DFT results

formula & symmetry & method & atomic volume [A^3/atom] & experiment \\
\hline
ZnCrO4 & P21/c, #14 & r2SCAN meta-GGA & 12.8 & - \\
Tl3OF & P21/m & r2SCAN+rVV10 & 24.3 & - \\
C4H8B8N2 & C2/c, #15 & r2SCAN+rVV10 & 10.0 & volume 10.68 Å³/atom (173 K, diffraction) \\
NaLaUS4 & Imma, #74 & r2SCAN+rVV10 & 29.1 & - \\
Mo3B & Cmcm, #63 & r2SCAN meta-GGA & 13.1 & - \\
Mn3Si2Te6 & P-31c, #163 & r2SCAN+rVV10 & 27.6 & - \\
Sr2Ag4Ga3Ge & P-4m2, #115 & r2SCAN meta-GGA & 21.9 & - \\
MgB2O4 & Pbcn & r2SCAN meta-GGA & 9.7 & - \\
K3AgNp2S6 & C2/m, #12 & r2SCAN+rVV10 & 25.5 & - \\
AgCd2(BO3)2 & P-1, #2 & r2SCAN meta-GGA & 11.8 & - \\
AuIn2Se & Cmc21, #36 & r2SCAN+rVV10 & 25.7 & - \\
Au5Bi2 & C2/m, #12 & r2SCAN meta-GGA & 21.7 & - \\
Cs2ThBr2Cl4 & C2/m, #12 & r2SCAN+rVV10 & 34.4 & - \\
C15 CaRh2 & - & r2SCAN meta-GGA & 17.6 & - \\
SbF3 & Imm2, #44 & r2SCAN+rVV10 & 15.3 & SbF3 (Ama2): volume 16.76 Å³/atom (diffraction) \\
UNpSbN2 & I4mm, #107 & r2SCAN meta-GGA & 19.1 & - \\
BaAgGa & P213, #198 & r2SCAN meta-GGA & 29.0 & - \\
Ca6Cu2Zn & Immm, #71 & r2SCAN meta-GGA & 29.4 & - \\
Co(IO3)2 & P21, #4 & r2SCAN meta-GGA & 14.7 & - \\
C18H16Cl2 & P-1 & r2SCAN+rVV10 & 9.7 & volume 10.13 Å³/atom (113 K, diffraction) \\
Pd5Au5In2 & C2/m, #12 & r2SCAN meta-GGA & 16.7 & - \\
protoamphibole Mg7Si8O22F2 & - & r2SCAN meta-GGA & 11.3 & - \\
TlBr3 & R-3, #148 & r2SCAN+rVV10 & 32.0 & - \\
Y2V2Fe15 & R-3m, #166 & r2SCAN meta-GGA & 13.9 & - \\